Calculated properties

Crystal, Symmetry, Case, Method, Remark, Result, measured
TaWMo2S8, #156, -, HSE06+D3(BJ), -, calculated band gap 0.00 eV, -
Mo2ZnC, #166, -, r²SCAN, -, volume 13.3 Å³/atom, -
Sc8BiSbTe6, Fmm2, -, r²SCAN, -, longest distance from Bi to its first shell of neighbours 2.978 Å, -
trigonal barium silicide, #164, -0.8% uniaxial strain along [11-20], r²SCAN, -, mean transverse strain 0.228 %, -
MnGa4, #229, +1.5% shear strain between [110] and [001], r2SCAN+rVV10, not the ground state, density of states within about 0.2 eV of the Fermi level 0.279 states/eV per atom; spin polarisation near the Fermi level 67.13 %; largest spin moment on one atom 1.124 μB; energy relative to the unstrained cell 0.877 meV/atom; shear stress 1.110 GPa, "unstrained MnGa4 (cubic PtHg4 type, Im-3m): ordered moment = 0.8 μB (for Mn, 1.5 K, neutron powder diffraction)"
roquesite (copper indium disulfide), -, at 1.5 GPa, HSE, -, change in volume -2.298 %, -
NdPt2Zn3, P6/mmm, -, PET-OMat-S (machine-learned potential), -, volume 18.2 Å³/atom, -
FePd3Ni4, #71, -, DFT-LDA, -, density of states within about 0.2 eV of the Fermi level 1.305 states/eV per atom; spin polarisation near the Fermi level -71.79 %; largest spin moment on one atom 3.069 μB, -
ScSeF, #12, -, vdW-DF-cx, -, formation energy -2.76 eV/atom, -
NbTaS2Se2, #12, -, PET-OMAD-S (machine-learned potential), doubtful: it includes the strain energy of another functional's geometry, formation energy -0.97 eV/atom, -
FePd2Ga, #123, -, GGA-PBEsol, -, bulk modulus 180 GPa, -
In2Al3P5, R3m, -, DFT-LDA, -, mean electron effective mass 0.35 m_e, -